compound & space group & system & experimental value & functional & remark & result \\
\hline
Ag$_2$PbSe$_2$Te & No. 36 & - & - & DFT-LDA & - & formation energy from the elements -0.04 eV atom⁻¹ \\
SrAl$_2$Te$_4$ & No. 125 & -3% biaxial strain in the (110) plane & - & r2SCAN meta-GGA & - & theoretical E$_g$ 1.68 eV \\
SrSnF$_6$ & No. 149 & - & - & DFT-LDA & doubtful: it includes the strain energy of another functional's geometry & formation energy from the elements -3.27 eV atom⁻¹ \\
coesite (SiO$_2$) & - & +0.5% biaxial strain in the (010) plane & SiO2 (coesite (monoclinic), C2/c): a = 7.136, b = 12.369, c = 7.174 Å (single crystal, single-crystal X-ray diffraction, on the paper's own axes); unstrained SiO2 (α tridymite, C2/c): density = 2270 kg/m³ & r2SCAN meta-GGA & - & a 7.184 Å; unit-cell edge length b 12.37 Å; unit-cell edge length c 7.170 Å; volumetric mass density 2.881 g/cm3; average nearest-neighbor distance 1.612 Å; shortest Si–neighbor distance in the first coordination shell 1.601 Å \\
MnZnP$_2$O$_7$ & No. 5 & - & - & HSE06 hybrid DFT & - & theoretical E$_g$ 4.51 eV \\
La$_4$RuIr & No. 65 & - & - & r2SCAN meta-GGA & - & volume 32.9 A^3/atom \\
TiHfW$_2$N$_4$ & No. 25 & - & - & DFT-LDA & - & DOS near E$_F$ (about ±0.2 eV) 0.360 states/eV per atom; largest single-site spin moment (m$_{max}$) 0.000 μ_B \\
MgZn$_3$O$_4$ & No. 215 & at 6 GPa & - & HSE06+BSE & - & n$_{BSE}$(589 nm) 2.094 \\
In$_2$Al$_2$N$_3$As & No. 35 & - & - & HSE12 & - & volume 15.2 A^3/atom \\
Sr$_2$ZnO$_2$ClBr & No. 107 & - & - & PBEsol+U & - & average high-frequency dielectric constant 3.895; long-wavelength index of refraction (isotropic average) 1.974; birefringence n$_∥$ − n$_⊥$ relative to the optic axis 0.004 \\
B2 TiCo & - & - & - & MEAM (force field) & - & volume 12.5 A^3/atom \\
CuHgInS$_3$ & No. 1 & - & - & MACE-MPA-0 (machine-learned potential) & - & max. Γ phonon freq. (computed cell) 298.8 cm-1 \\